Computed values

| Compound | Symmetry | Case | Functional | Remark | Result | measured |
|---|---|---|---|---|---|---|
| purple plague (Al2Au) | - | Cu_Au center, 1 of 16 replaced | LDA | doubtful | density of states within about 0.4 eV of the Fermi level 0.336 states/eV per atom | - |
| GeSi3O8 | Cmmm | neutral Si vacancy (site 1 of 2), 24-atom cell | MS2 | - | net spin moment of the cell 3.94 μB; largest spin moment on one atom 0.544 μB | - |
| Mg4Te3S | Pm-3m, No. 221 | - | PBEsol | - | transverse speed of sound in a polycrystal 2.839 km/s; elastic Debye temperature 325.2 K | - |
| CSi3 | P-4m2, No. 115 | As_C center, dopant: As, 12.5% | GFN1-xTB (tight binding) | - | density of states within about 0.4 eV of the Fermi level 0.097 states/eV per atom | - |
| Ta2O5 | Cmmm, No. 65 | Mo_Ta center, 1 of 8 replaced | PBE0@PBE | doubtful | calculated widest gap near the Fermi level 2.338 eV | undoped Ta2O5 (phase not stated): band gap = 4.2 eV (300 K) |
| GaIn3N4 | Cm, No. 8 | (010) surface, slab thickness = 6.9 Å | PBEsol | - | surface energy 1.41 J/m2 | - |
| PtHgIn | P3m1 | Cd substituting for In (site 3 of 3), 1 in 12 | optB86b-vdW | doubtful: it includes the strain energy of another functional's geometry | substitution energy 0.34 eV | - |
| Cs2AgCuO2 | C2/m | - | PBE | without LO-TO splitting | top optical phonon 603 cm-1 | - |
| Au2Na | I41/amd, No. 141 | V_Au× center, (001) biaxial strain ε = -0.5%, 24-atom cell, Na-rich limit | PBE+D4 | doubtful: it includes the strain energy of another functional's geometry | defect formation energy 0.70 eV | - |
| W3MoS4Te4 | Pm | As substituting for S (site 2 of 4), 1 in 8 | PBE+D3(BJ) | - | substitution energy 1.42 eV | - |
| Sb2S3 | C2/m, No. 12 | freestanding sheet, 2-layer | PBE+D3(BJ) | - | ionization energy 5.85 eV | - |
| ZnMgO2 | R3m, No. 160 | - | HSEsol | - | calculated band gap 3.17 eV | Mg0.5Zn0.5O (alloy): band gap = 4.5 eV (film, metastable solid solution) |
| Os2ThSi2 | I4/mmm, No. 139 | (100) surface, slab thickness = 8.4 Å | r2SCAN | - | surface energy 2.38 J/m2 | - |
| WMoTeSe3 | Cm | neutral Mo vacancy (next to 4 Se and 2 Te), 24-atom cell, from the pure elements | PBEsol | doubtful: it includes the strain energy of another functional's geometry | defect formation energy 4.21 eV | - |
| kesterite ZnCu2GeSe4 | - | Mn_Cu center (site 1 of 2), dopant: Mn, 10% | HSEsol | doubtful: the moment doesn't fit the electron count, so bands are partly filled on this k-mesh | calculated widest gap near the Fermi level 0.769 eV; calculated gap between filled and empty levels 0.000 eV; net spin moment of the cell 4.75 μB; largest spin moment on one atom 4.115 μB | undoped ZnCu2GeSe4 (I-4): band gap = 1.38 eV (powder, diffuse reflectance) |
| AlScN2 | R-3m, No. 166 | (11-20) surface, slab thickness = 9.1 Å | PBEsol | - | ionization energy 3.78 eV | - |
| Tl2O | R-3m, No. 166 | - | rVV10 | doubtful | mean electron mass 0.16 m_e | - |
| GaIn2P3 | P3m1, No. 156 | Mg_In center (site 2 of 2), 1 of 8 replaced | PBE+D3 | - | substitution energy 0.04 eV | - |
| W2Se3Te | C2/m | sheet, 1 layer | PET-MAD-S 1.6+D3(BJ) (machine-learned potential) | - | cleavage energy 0.43 J/m2 | - |
| CoFe7 | I4/mmm, No. 139 | V_Co× center, (001) biaxial strain ε = -2.4%, 32-atom cell, Co-rich limit | MACE-MPA-0 (machine-learned potential) | - | defect formation energy 1.88 eV | - |
| TiZrGe2 | Pmma, No. 51 | - | PBEsol | - | density of states within about 0.4 eV of the Fermi level 0.564 states/eV per atom | - |
| Si4Ge3C | P-43m, No. 215 | - | LDA | - | density of states within about 0.4 eV of the Fermi level 0.078 states/eV per atom; highest zone-centre vibration of the computed cell 580.6 cm⁻¹; energy of mixing from SiGe and SiC in the F-43m structure 265.3 meV/atom | - |
| 3R-MoS2 | - | freestanding sheet, layer count 1 | LAK | - | ionization energy 6.16 eV | MoS2 (2H monolayer, P63/mmc): ionisation energy = 6.02 eV (monolayer, UPS) |
| B2AlN3 | I-4m2, No. 119 | (100) surface, slab thickness = 5.4 Å | PBE | - | mean distance to the nearest neighbour 1.505 Å; distance between the film's outermost nuclei 6.705 Å; shortest distance between two atoms 1.418 Å | - |